{"compound": "LiScF4", "space_group": "C2/m", "method": "SevenNet-0 (machine-learned potential)", "V/N [Å³/atom]": 11.5}
{"compound": "PbGe3STe3", "space_group": "Pm", "method": "PET-OMat-S (machine-learned potential)", "remark": "doubtful: it includes the strain energy of another functional's geometry", "formation energy from the elements [eV per atom]": -0.14}
{"compound": "MgCu2", "space_group": "Fd-3m", "system": "neutral O interstitial, 24-atom cell", "method": "vdW-DF2", "near-Fermi-level density of states (DOS, window half-width ≈ 0.4 eV) [states/eV per atom]": 0.325}
{"compound": "Ga2Al3P2As3", "space_group": "Imm2", "system": "(100) surface, 8.0 Å film", "method": "r²SCAN+D3(BJ)", "E_vac − E_CBM [eV]": 4.11}
{"compound": "Tl2ZnGeSe4", "space_group": "I-42m", "system": "(100) surface, 11.9 Å film", "method": "DFT-LDA", "remark": "doubtful: it includes the strain energy of another functional's geometry", "γ_surf [J m⁻²]": 0.28}
{"compound": "Mo4Se7S", "system": "neutral Mo vacancy (next to 6 Se) in a sheet, 36-atom cell", "method": "GGA-PBE", "remark": "doubtful", "total spin moment ms of the cell [μB]": 2.025}
{"compound": "β-GaS", "space_group": "P63/mmc", "system": "neutral Li at an interstitial site (Li_i), 32-atom cell, Ga-rich", "method": "DFT-LDA", "remark": "doubtful: it includes the strain energy of another functional's geometry", "energy of formation [eV]": -0.57}
{"compound": "ScTlS2", "space_group": "P63/mmc", "experiment": "a = 3.761, c = 14.942 Å (powder)", "method": "GGA-PBE", "unit cell dimension a [Å]": 3.799, "lattice parameter c [Å]": 14.99}
{"compound": "SnSi2Ge3", "space_group": "I-4m2", "system": "(100)-oriented surface, 8.1 Å film, hydrogen-capped", "method": "HSE", "E_vac − E_CBM [eV]": 3.23}
{"compound": "ZrTiSi2", "space_group": "P21/m", "method": "PET-MAD-S 1.6 (machine-learned potential)", "wavenumber of the lowest-lying optical phonon at the Brillouin zone centre (negative if imaginary) [1/cm]": 155.4}
{"compound": "Hf2CN", "space_group": "P-3m1", "system": "(10-10) surface, 8.2 Å film", "method": "SevenNet-0 (machine-learned potential)", "γ_surf [J m⁻²]": 2.02}
{"compound": "β-FeB", "space_group": "Pnma", "experiment": "saturation moment per atom = 0.56 μB (FeB type, bulk magnetic measurements)", "method": "GGA-PBEsol", "magnetization M [Bohr magnetons per atom]": 0.56}
{"compound": "SrEuGe4", "space_group": "I-4m2", "method": "PET-OMat-S (machine-learned potential)", "single-crystal elastic constant C44 [GPa]": 10.10, "polycrystalline Poisson's ratio ν (Hill average)": 0.390}
{"compound": "Pt3NiGeSi3", "space_group": "Pm", "system": "Ga incorporated on the Si sublattice (Ga_Si) (next to 2 Ge, 1 Ni and 5 Pt), 1 in 12", "method": "GGA-PBEsol", "substitution energy [eV]": -0.19}
{"compound": "D022 NbPd3", "system": "(100)-oriented surface, 7.9 Å film", "method": "r²SCAN", "electron work function [eV]": 4.67}
{"compound": "Mn2Sb", "space_group": "P4/nmm", "system": "(100)-oriented surface, 7.7 Å film", "method": "DFT-LDA", "remark": "not the ground state; doubtful: the cells may differ in a second way, such as a distortion that only some of them made, so their differences needn't come from the stated change", "magnetization M [Bohr magnetons per atom]": 1.84}